First-principles data

Crystal; Space group; System; Functional; Volume per atom [Å³/atom]; experiment
lonsdaleite (C); P63/mmc; -; revTPSS; 5.7; volume = 5.56 Å³/atom (diffraction)
purple plague (AuAl2); Fm-3m; +1.6% biaxial strain in the (110) plane; DFT (PBEsol); 18.3; unstrained AuAl2 (Fm-3m): volume = 18.00 Å³/atom (diffraction)
cubic SrF2; #225; biaxial ε∥ = +1.5%, (110) plane; vdW-DF-cx; 16.3; unstrained SrF2 (Fm-3m): volume = 15.54 Å³/atom (diffraction)
NiAsS; P213; -; DFT-LDA; 14.4; volume = 15.28 Å³/atom (diffraction)